Simulation summary

compound, space group, case, experiment, functional, volume [Å³/atom]
RbMgBi, P4/nmm, -, -, DFT-PBEsol, 35
Ta3RuCN3, Pm, -, -, optPBE-vdW, 11
In2BiSbS2, Cm, -2% strain applied along the [010] axis, -, r²SCAN+D3(BJ), 30
Bi2O2Se, I4/mmm, at 7.5 GPa, Bi2O2Se (I4/mmm) at ambient pressure: volume = 18.49 Å³/atom (diffraction), DFT (LDA), 17
BaMgAg2In, I-4m2, -, -, DFT-PBEsol, 26
indium aluminum arsenide In2Al5As7, R3m, -, -, GFN1-xTB (tight binding), 23
Ag2Al2STeSe2, C2, -0.5% isotropic strain within the (001) plane, -, PET-OMAD-S (machine-learned potential), 24
intermetallic V6PtNi, Pm-3, -, -, DFT-r2SCAN, 13